At the r²SCAN level, Sc3Tl2InTe6 (#12) shows a lattice constant a of 7.363 Å, a lattice constant b of 12.75 Å, a lattice constant c of 8.432 Å, a density of 6.243 g/cm³, a mean distance to the nearest neighbour of 3.068 Å and a β of the conventional cell of 106.9 °.
According to LDA, cubic Si3N4 (under uniaxial strain of +1.5% in the [111] direction) has a calculated band gap of 3.12 eV. When unstrained Si3N4 (cubic spinel, Fd-3m) is measured, the band gap is 4.8 eV (powder, soft X-ray absorption and emission spectroscopy).
According to r²SCAN, Nb3Co4Zn (#166) (keeping the Cr3Co4Zn lattice) has a mean distance to the nearest neighbour of 2.366 Å and a mean distance from the Nb site to its first shell of neighbours of 2.585 Å.
At the WC level, ordered Co3Si0.5Ge0.5 (#225) shows a calculated band gap of 0.00 eV.
At the MACE-MPA-0 (machine-learned potential) level, Hf3NbN4 (Pmmm) shows a volume of 11.6 Å³ per atom.
At the PBEsol level, NbB2 (I41/amd) shows a resistivity from phonons at 300 K (in the basal plane) of 8.200 μΩ cm, a resistivity from phonons at 300 K (along c) of 8.861 μΩ cm, an electron-phonon coupling constant λ of 0.622 and an electrons' mean free path at 300 K of 7.848 nm. In the lab, NbB2 (P6/mmm) shows a resistivity of 12 μΩ cm (295 K, handbook value), a resistivity of 12 μΩ cm (298 K, probably sintered sample) and an electron–phonon coupling constant of 0.36 (polycrystal, by McMillan's formula, McMillan formula from calorimetric Tc and Debye temperature).
At the r²SCAN+D3(BJ)-ATM level, TlInTi2O7 (#5) shows a mean electron mass of 0.94 electron masses.
At the r²SCAN level, Zr2NbMoC3 (#160) (keeping the Ta2NbMoC3 lattice) shows a resistivity at 300 K of 40.3 μΩ cm.
According to mBEEF, ZrRh2Ga (#139) has a density of states within about 0.2 eV of the Fermi level of 0.257 states/eV per atom and a mean Fermi velocity of 7.098 10⁵ m/s.
According to MVS, Zn3SSeTe (#44) has a mean electron mass of 0.21 electron masses.
According to HSE06, Y2CN2O2 (#194) (under uniaxial strain of +1.5% in the [0001] direction) has a calculated band gap of 5.16 eV.
According to PBEsol, RbTlHfF6 (#149) has a shear modulus (Hill average) of 6.35 GPa, a Young's modulus (Hill average) of 16.88 GPa, an elastic constant C11 of 37.70 GPa, an elastic constant C12 of 26.34 GPa and an elastic constant C13 of 10.11 GPa.